Calculated properties

- monoclinic AlTaN2O in Cc, no. 9, (010) surface, 12.2 Å film: GGA-PBE computed direct band gap 1.393 eV
- orthorhombic ordered Ge0.5Si0.5O2 in C2221, no. 20, (110) surface, 14.9 Å film: PBE+D3 computed direct band gap 4.356 eV
- scotlandite (PbSO3), (010) surface, 8.1 Å film: GGA-PBE computed direct band gap 2.689 eV
- trigonal K2NaCl3 in P-3m1, no. 164, (11-20) surface, 4.3 Å film: GGA-PBE computed direct band gap 4.526 eV
- trigonal Al2GaNP2 in P3m1, no. 156, (11-20) surface, 3.6 Å film: MS2 computed direct band gap 2.171 eV
- monoclinic ordered Ga0.5Al0.5As in Cm, no. 8, (010) surface, 4.0 Å film: LDA computed direct band gap 1.893 eV
- PbO in Pmn21, sheet, 4 layers: HSE06@PBE computed direct band gap 2.758 eV [experimental value: bulk PbO (P4/nmm): smallest direct gap = 2.84 eV (300 K, optical absorption)]
- trigonal ordered Ge0.75Si0.25 in P3m1, no. 156, (11-20) surface, 10.0 Å film, hydrogen-capped: HSE06 computed direct band gap 1.950 eV
- rutile SnO2 in P42/mnm, no. 136, (001) surface, 4.9 Å film: HSE06 computed direct band gap 2.089 eV [experimental value: SnO2 (P42/mnm): band gap = 3.6 eV (n-type)]
- BaCP2 in R-3m, (10-10) surface, 9.0 Å film: HSE06@PBE computed direct band gap 1.570 eV
- wurtzite CdS in P63mc, no. 186, (10-10) surface, 14.3 Å film: HSE06@PBE computed direct band gap 2.235 eV [experimental value: bulk CdS (greenockite, P63mc): band gap = 2.4 eV]
- rhombohedral MoS2, 2D sheet, 5 layers: LDA computed direct band gap 1.513 eV
- tetragonal AgCu2Cl3 in I-4m2, no. 119: GGA-PBEsol computed direct band gap 0.296 eV
- monoclinic SnPtS2Se2 in P2/m, no. 10, 2D sheet, 1 layer: GLLB-SC computed direct band gap 2.329 eV
- trigonal ordered Cd0.5Zn0.5Se in P3m1, no. 156, (11-20) surface, 6.2 Å film: PBEsol+D3(BJ) computed direct band gap 1.890 eV [experimental value: bulk Cd0.5Zn0.5Se (alloy, F-43m): band gap = 2.1 eV (experimental value quoted from Adachi's 2009 compilation)]
- monoclinic GeSi2 in C2/m, no. 12, (001) surface, 22.5 Å film, hydrogen-capped: HSE06@PBE computed direct band gap 1.165 eV